r2SCAN predicts that rhombohedral Sb2Te3 in R-3m has a high-frequency dielectric constant ε<sub>∞</sub> of 30.4. Experimentally, it has an electronic permittivity of 32.5 (along c). BLYP gives MgTe<sub>2</sub>O<sub>5</sub> in No. 60 a high-frequency dielectric constant ε<sub>∞</sub> of 4.27. r2SCAN gives frankdicksonite (BaF<sub>2</sub>) (on the r2SCAN+rVV10 structure) a high-frequency dielectric constant ε<sub>∞</sub> of 2.28. Experiment gives it an electronic permittivity of 2.15 (fluorite, 298 K). r²SCAN+rVV10 with independent particles and HSE06's gap gives rock-salt SrS in Fm-3m (on the r2SCAN+rVV10 structure) a high-frequency dielectric constant ε<sub>∞</sub> of 4.29. Experiment gives it an electronic permittivity of 4.36 (rock-salt). PBE gives α-GaTe a high-frequency dielectric constant ε<sub>∞</sub> of 8.07. Measurements on it find an electronic permittivity of 6.2. HSEsol gives chalcopyrite CdGeP2 in I-42d a high-frequency dielectric constant ε<sub>∞</sub> of 9.98. Experiment gives CdGeP2 (I-42d) an electronic permittivity of 9.85 (chalcopyrite). r²SCAN+D3 predicts that ZrSe3 in P21/m has a high-frequency dielectric constant ε<sub>∞</sub> of 9.33. HSE06+D3 predicts that double perovskite WMgBa<sub>2</sub>O<sub>6</sub> in No. 225 has a high-frequency dielectric constant ε<sub>∞</sub> of 4.08. r²SCAN with independent particles and r²SCAN's gap predicts that alpha-BiB<sub>3</sub>O<sub>6</sub> in No. 5 (on the r2SCAN structure) has a high-frequency dielectric constant ε<sub>∞</sub> of 3.45. In experiments on it, the electronic permittivity is 2.9 (monoclinic, single crystal, along b, 300 K, polarized IR reflectivity). r²SCAN with independent particles and G0W0's gap gives rock-salt CaS in No. 225 (on the r2SCAN structure) a high-frequency dielectric constant ε<sub>∞</sub> of 4.09. r2SCAN gives MgNb2O6 in Pbcn (on the r2SCAN+rVV10 structure) a high-frequency dielectric constant ε<sub>∞</sub> of 4.57. r2SCAN gives CaC2-type BaO<sub>2</sub> (on the r2SCAN+D4 structure) a high-frequency dielectric constant ε<sub>∞</sub> of 3.37. PBEsol predicts that cubic Sc<sub>2</sub>O<sub>3</sub> in No. 206 has a high-frequency dielectric constant ε<sub>∞</sub> of 4.64. When it is measured, the electronic permittivity is 4 (from n squared). r²SCANh gives BiMg2VO6 in Pnma a high-frequency dielectric constant ε<sub>∞</sub> of 3.63. PBE0 gives NbAlCa<sub>2</sub>O<sub>6</sub> in No. 14 a high-frequency dielectric constant ε<sub>∞</sub> of 3.97. HSEsol gives o-MnTbO<sub>3</sub> a high-frequency dielectric constant ε<sub>∞</sub> of 4.90. In experiments on MnTbO3 (Pnma), the electronic permittivity is 5.5 (orthorhombic perovskite, single crystal, along b, fit to infrared reflectivity). r²SCAN0 predicts that orthorhombic perovskite ScNdO<sub>3</sub> has a high-frequency dielectric constant ε<sub>∞</sub> of 4.05. r²SCAN0 predicts that cristobalite-like BPO<sub>4</sub> has a high-frequency dielectric constant ε<sub>∞</sub> of 2.42. Measurements on it find an electronic permittivity of 2.7 (tetragonal I-4, single crystal, in the basal plane, 300 K, FTIR reflectivity). r2SCAN predicts that antimonselite (Sb<sub>2</sub>Se<sub>3</sub>) has a high-frequency dielectric constant ε<sub>∞</sub> of 13.0. As measured, Sb2Se3 (Pnma) has an electronic permittivity of 14.5 (Sb2S3 type, single crystal, in the basal plane, 90 K, infrared reflectivity). HSE06 gives Ca<sub>4</sub>GdO<sub>10</sub>B<sub>3</sub> in No. 8 a high-frequency dielectric constant ε<sub>∞</sub> of 2.90. RPBE gives monoclinic Ga<sub>2</sub>O<sub>3</sub> a high-frequency dielectric constant ε<sub>∞</sub> of 4.25. In experiments on it, the electronic permittivity is 3.6 (β). r2SCAN predicts that alpha-ZnLiPO<sub>4</sub> (on the r2SCAN+D4 structure) has a high-frequency dielectric constant ε<sub>∞</sub> of 2.58. RPBE predicts that double perovskite NbYSr<sub>2</sub>O<sub>6</sub> has a high-frequency dielectric constant ε<sub>∞</sub> of 4.54. RPBE gives ZnTa2O6 in P42/mnm a high-frequency dielectric constant ε<sub>∞</sub> of 5.50.